{"compound": "zinc-blende BeS", "space_group": "F-43m, cubic", "system": "pressurized to 9 GPa", "method": "PBE+D4", "average volume per atom [Å³ per atom]": 13.0}
{"compound": "Li2MgZnAs2", "space_group": "P-4m2", "method": "LDA", "average volume per atom [Å³ per atom]": 17.5}
{"compound": "Cd2ZnS3", "space_group": "P3m1, trigonal", "method": "PBEsol", "average volume per atom [Å³ per atom]": 22.9}
{"compound": "Heusler LiNi2Sn", "method": "PBEsol", "average volume per atom [Å³ per atom]": 12.9, "experimental value": "volume = 13.25 Å³/atom (diffraction)"}
{"compound": "NaYS2", "space_group": "R-3m, rhombohedral", "system": "pressurized to 1 GPa", "method": "LDA", "average volume per atom [Å³ per atom]": 20.8, "experimental value": "NaYS2 (R-3m) at ambient pressure: volume = 22.49 Å³/atom (302 K, diffraction)"}
{"compound": "kotulskite (PdTe)", "space_group": "P63/mmc", "system": "+1.5% biaxial strain in the (0001) plane", "method": "r2SCAN", "average volume per atom [Å³ per atom]": 22.1, "experimental value": "unstrained PdTe (P63/mmc): volume = 21.17 Å³/atom (diffraction)"}
{"compound": "SrSi", "space_group": "Cmcm, orthorhombic", "method": "optB88-vdW", "average volume per atom [Å³ per atom]": 27.4, "experimental value": "volume = 27.64 Å³/atom (diffraction)"}
{"compound": "Na3As-type Li3P", "method": "PBE", "average volume per atom [Å³ per atom]": 14.7, "experimental value": "volume = 14.63 Å³/atom (167 K, diffraction)"}
{"compound": "AlN", "method": "PBE", "average volume per atom [Å³ per atom]": 10.6, "experimental value": "volume = 10.43 Å³/atom (diffraction)"}
{"compound": "Ruddlesden-Popper Sr2TiO4", "system": "pressurized to 4 GPa", "method": "PET-OMAD-S (machine-learned potential)", "average volume per atom [Å³ per atom]": 13.0, "experimental value": "Sr2TiO4 (I4/mmm) at ambient pressure: volume = 13.58 Å³/atom (diffraction)"}
{"compound": "vacancy-ordered double perovskite Cs2WCl6", "method": "r2SCAN", "average volume per atom [Å³ per atom]": 30.2, "experimental value": "volume = 29.87 Å³/atom (293 K, diffraction)"}
{"compound": "AlB2-type LuB2", "space_group": "P6/mmm", "method": "PBEsol", "average volume per atom [Å³ per atom]": 10.9, "experimental value": "volume = 11.26 Å³/atom (diffraction)"}
{"compound": "GaBPSb", "space_group": "P3m1, trigonal", "system": "-3% [0001] uniaxial strain", "method": "AM05", "average volume per atom [Å³ per atom]": 18.9}
{"compound": "Ag", "system": "(001) in-plane biaxial strain of -3%", "method": "EAM (force field)", "average volume per atom [Å³ per atom]": 16.7, "experimental value": "unstrained Ag (Fm-3m): volume = 17.06 Å³/atom (diffraction)"}
{"compound": "GaBP2", "space_group": "P3m1, trigonal", "system": "(0001) in-plane biaxial strain of +2.4%", "method": "PBEsol", "average volume per atom [Å³ per atom]": 16.2}
{"compound": "Ti2InC", "space_group": "P6_3/mmc, hexagonal", "system": "pressurized to 5 GPa", "method": "PBEsol", "average volume per atom [Å³ per atom]": 14.2}
{"compound": "WC-type TaN", "system": "pressurized to 3 GPa", "method": "PBE", "average volume per atom [Å³ per atom]": 10.8, "experimental value": "TaN (P-6m2) at ambient pressure: volume = 10.78 Å³/atom (diffraction)"}
{"compound": "delta-TiH2", "space_group": "Fm-3m, cubic", "system": "(001) in-plane biaxial strain of +1%", "method": "PBEsol", "average volume per atom [Å³ per atom]": 6.9, "experimental value": "unstrained TiH2 (Fm-3m): volume = 7.25 Å³/atom (diffraction)"}
{"compound": "antifluorite Li2Se", "space_group": "Fm-3m, cubic", "method": "PBE", "average volume per atom [Å³ per atom]": 18.2, "experimental value": "volume = 18.05 Å³/atom (diffraction)"}
{"compound": "fluorite-type PtGa2", "space_group": "Fm-3m", "method": "r2SCAN", "average volume per atom [Å³ per atom]": 17.4, "experimental value": "volume = 17.21 Å³/atom (diffraction)"}
{"compound": "gamma′-TaCo3", "method": "MACE-MPA-0 (machine-learned potential)", "average volume per atom [Å³ per atom]": 12.2, "experimental value": "volume = 12.36 Å³/atom (diffraction)"}
{"compound": "ZnO", "method": "PET-OMAD-S+D3(BJ) (machine-learned potential)", "average volume per atom [Å³ per atom]": 11.6, "experimental value": "volume = 11.80 Å³/atom (diffraction)"}
{"compound": "Ir", "method": "PBEsol+SOC", "average volume per atom [Å³ per atom]": 14.1, "experimental value": "volume = 14.15 Å³/atom (diffraction)"}
{"compound": "zinc-blende CdSe", "space_group": "F-43m", "method": "WC", "average volume per atom [Å³ per atom]": 27.9, "experimental value": "CdSe (P63mc): volume = 28.05 Å³/atom (diffraction)"}
{"compound": "Nb4CN2", "space_group": "I4/mmm, tetragonal", "method": "r2SCAN", "average volume per atom [Å³ per atom]": 12.2}
{"compound": "RuAgPt2", "space_group": "P3m1, trigonal", "method": "r2SCAN", "average volume per atom [Å³ per atom]": 15.3}
{"compound": "Ru", "method": "EAM (force field)", "average volume per atom [Å³ per atom]": 13.6, "experimental value": "volume = 13.55 Å³/atom (diffraction)"}
{"compound": "CsAu", "space_group": "Pm-3m, cubic", "system": "(001) in-plane biaxial strain of -1%", "method": "rSCAN", "average volume per atom [Å³ per atom]": 38.9, "experimental value": "unstrained CsAu (Pm-3m): volume = 38.71 Å³/atom (diffraction)"}
{"compound": "CaCN2", "space_group": "R-3m", "system": "+1.6% biaxial strain in the (0001) plane", "method": "PBE", "average volume per atom [Å³ per atom]": 15.2, "experimental value": "unstrained CaCN2 (R-3m): volume = 14.54 Å³/atom (diffraction)"}
{"compound": "rock-salt SrO", "space_group": "Fm-3m, cubic", "method": "PBE", "average volume per atom [Å³ per atom]": 17.6, "experimental value": "volume = 17.01 Å³/atom (diffraction)"}
{"compound": "CsCl-type ScAg", "system": "pressurized to 2.5 GPa", "method": "revPBE", "average volume per atom [Å³ per atom]": 20.1, "experimental value": "ScAg (Pm-3m) at ambient pressure: volume = 19.86 Å³/atom (diffraction)"}
{"compound": "NaAlGe", "space_group": "P4/nmm, tetragonal", "method": "r2SCAN", "average volume per atom [Å³ per atom]": 21.1, "experimental value": "volume = 21.46 Å³/atom (diffraction)"}